{"compound": "HfSrN₂", "space_group": "P4/nmm", "method": "AM05", "volume [Å³ per atom]": 16.4}
{"compound": "VW₂Nb₃", "space_group": "P4/mmm", "method": "SevenNet-0 (machine-learned potential)", "volume [Å³ per atom]": 16.7}
{"compound": "GaRhSc", "space_group": "P-6m2", "method": "DFT-PBEsol", "volume [Å³ per atom]": 16.3}
{"compound": "ZrBi₂BaO₆", "space_group": "R-3", "method": "DFT-r2SCAN", "volume [Å³ per atom]": 17.6}
{"compound": "Ta2NbSi2", "space_group": "P4/mbm", "method": "DFT (LDA)", "volume [Å³ per atom]": 15.2}
{"compound": "Sn₂Ir₂Mg", "space_group": "P-3m1", "method": "HISS", "volume [Å³ per atom]": 18.4}
{"compound": "MnTe", "space_group": "I-4m2", "observed": "MnTe (P63/mmc): volume = 25.20 Å³/atom (diffraction)", "method": "SevenNet-0 (machine-learned potential)", "volume [Å³ per atom]": 32.4}
{"compound": "AuLaSrSTe₂", "space_group": "Cmcm", "system": "-0.8% biaxial strain in the (001) plane", "method": "DFT-r2SCAN", "volume [Å³ per atom]": 29.1}
{"compound": "HfLi₂RbCsSe₄", "space_group": "P2", "method": "PET-OMAD-S+D3(BJ) (machine-learned potential)", "volume [Å³ per atom]": 27.5}
{"compound": "Zn₃Rh₂Ba", "space_group": "P6/mmm", "method": "r2SCAN+SOC", "volume [Å³ per atom]": 18.9}
{"compound": "arsenopyrite-type FeAsTe", "system": "-1% uniaxial strain along [010]", "method": "DFT (LDA)", "volume [Å³ per atom]": 17.1}
{"compound": "SnMoW₂C₄", "space_group": "P3m1", "method": "DFT-r2SCAN", "volume [Å³ per atom]": 13.2}
{"compound": "Al₃TaTi₂", "space_group": "Pmmm", "method": "EAM (force field)", "remark": "doubtful: it relaxed to a cell whose proportions differ from the given one's by over 8%", "volume [Å³ per atom]": 17.6}
{"compound": "AlIn₃P₂As₂", "space_group": "P3m1", "system": "-4.5% uniaxial strain along [1-100]", "method": "CHGNet 0.3.0 (machine-learned potential)", "volume [Å³ per atom]": 25.7}
{"compound": "Al₅PAs₃Sb", "space_group": "Imm2", "method": "PET-MAD-S 1.6+D3(BJ) (machine-learned potential)", "volume [Å³ per atom]": 23.3}
{"compound": "Zr3TiV2C6", "space_group": "P3m1", "method": "DFT-r2SCAN", "volume [Å³ per atom]": 11.2}